First-principles data

ordered Hf0.5Ti0.5N (C2/m), (010) slab, 7.7 Å thick layer by LDA -> calculated band gap Eg 0.00 eV
diantimony triselenide (Sb2Se3) (Pnma) by LDA -> calculated band gap Eg 0.67 eV; vs lab value: band gap 1.2 eV (300 K)
WMoTe4 (Cm), sheet, 1 layer by PBE0@PBE -> calculated band gap Eg 2.31 eV
orthorhombic disilver sulfate by LDA -> calculated band gap Eg 1.13 eV; vs lab value: optical gap 3.86 eV (at room temperature, by diffuse reflectance, on a polycrystalline sample)
AlBN2 (Cm) by HSE06@PBE -> calculated band gap Eg 4.29 eV
GaBP2 (R3m) by PBE+SOC -> calculated band gap Eg 0.35 eV
rock-salt SrO (Fm-3m), (001) surface, 7.8 Å film by HSE06 -> calculated band gap Eg 3.34 eV; vs lab value: bulk SrO (NaCl type, Fm-3m): band gap 6.0 eV (approximate)
BiSbTe3 (C2/m) by PBEsol+D3(BJ) -> calculated band gap Eg 0.00 eV
Cs3SbAsI9 (P3m1) by PBE+D3(BJ) -> calculated band gap Eg 1.48 eV
Cd2TeSe (P4/mmm) by PBEsol+D3 -> calculated band gap Eg 0.00 eV
barium zirconium tin oxide (Ba2ZrSnO6) (Fm-3m) by mBJ -> calculated band gap Eg 5.15 eV; vs lab value: BaZr0.5Sn0.5O3 (alloy, Pm-3m): band gap 4.2 eV (UV-vis diffuse reflectance at room temperature)
Y-Au-Sn compound YAuSn (P6_3mc), (10-10) slab, 12.2 Å thick layer by r2SCAN -> calculated band gap Eg 0.00 eV